First-principles data

| Compound | Symmetry | System | observed | Functional | Result |
|---|---|---|---|---|---|
| Ta2NbMoSe8 | Imm2, orthorhombic | +1.2% (010) biaxial strain | - | PBE+D3(BJ) | longest distance from Mo to its first shell of neighbours 2.559 Å; strain normal to the (010) plane -0.415 % |
| zinc blende copper(I) chloride | - | - | volume 19.90 Å³/atom (diffraction) | MS2 | volume 19.4 Å³ per atom |
| MnZnTe2 | P-4m2, tetragonal | -1.5% (001) biaxial strain | unstrained MnZnTe2 (alloy, F-43m): optical gap 2.0 eV (UV-vis-NIR absorption edge) | PBEsol | calculated band gap 0.99 eV |
| Na2AlInSi4O12 | C2, monoclinic | - | - | mBJ | calculated smallest direct gap 6.466 eV |